W7In (P4/mmm), no spin | r²SCAN | shear modulus: 126 GPa | elastic modulus (E): 328 GPa
AlLiF₄ (I4₁md) | r²SCAN | shear modulus: 51 GPa | elastic modulus (E): 129 GPa
BaB₂F₈ (C2/m) | r2SCAN+rVV10 | shear modulus: 19 GPa | elastic modulus (E): 50 GPa
Sr2BiVO6 (Cmc21) | r²SCAN | shear modulus: 26 GPa | elastic modulus (E): 68 GPa
GaZrPd₂ (P6₃/mmc) | GGA-PBE | shear modulus: 45.1 GPa | elastic modulus (E): 123 GPa
KNbP₂O₈ (C2/m) | r²SCAN | shear modulus: 20 GPa | elastic modulus (E): 50 GPa
CuRh₂Ca₂Si₃ (Amm2) | r²SCAN | shear modulus: 65 GPa | elastic modulus (E): 164 GPa
WEuN₂H (P4/mmm) | r²SCAN | shear modulus: 116 GPa | elastic modulus (E): 292 GPa
Ga₄LuYb (P3̄m1) | r²SCAN | shear modulus: 36 GPa | elastic modulus (E): 92 GPa
MnVSi₄ (P4/mmm), NSP calculation | r²SCAN | shear modulus: 141 GPa | elastic modulus (E): 343 GPa
BaNdMn2O6 (P4/mmm) | r²SCAN | shear modulus: 109 GPa | elastic modulus (E): 274 GPa
LaB₆ (Pm3̄m) | r²SCAN | shear modulus: 140 GPa | elastic modulus (E): 334 GPa [experiment: Young's modulus = 400 GPa]
HfTl₂Se₃ (P2₁/m) | r²SCAN | shear modulus: 15 GPa | elastic modulus (E): 39 GPa
Ru₂LaGe₂ (I4/mmm) | r²SCAN | shear modulus: 66 GPa | elastic modulus (E): 168 GPa
TaYO₄ (Cmc2₁), NSP calculation | r²SCAN | shear modulus: 75 GPa | elastic modulus (E): 185 GPa [experiment: TaYO4 (P2/c): Young's modulus = 182 GPa (film, nanoindentation)]
CrCs₂F₅ (P4/mmm) | r2SCAN+U | shear modulus: 15.9 GPa | elastic modulus (E): 40 GPa
rock-salt ZrS | r²SCAN | shear modulus: 55.8 GPa | elastic modulus (E): 148 GPa
Mo3BC (Cmcm) | r²SCAN | shear modulus: 162.5 GPa | elastic modulus (E): 416 GPa
Au₂Mo (Immm) | r²SCAN | shear modulus: 47 GPa | elastic modulus (E): 129 GPa
Tl₂Cd₂BaK (P6₃/mmc) | r²SCAN | shear modulus: 10 GPa | elastic modulus (E): 25 GPa
LiMn4O8 (I41/a) | r2SCAN+U | shear modulus: 108 GPa | elastic modulus (E): 273 GPa
rammelsbergite (NiAs₂) (Pnnm) | r²SCAN | shear modulus: 68 GPa | elastic modulus (E): 172 GPa
NaF2(BF4) (P-1) | r²SCAN | shear modulus: 8 GPa | elastic modulus (E): 22 GPa
fcc RhH, NSP calculation | GGA-PBE | shear modulus: 50 GPa | elastic modulus (E): 140 GPa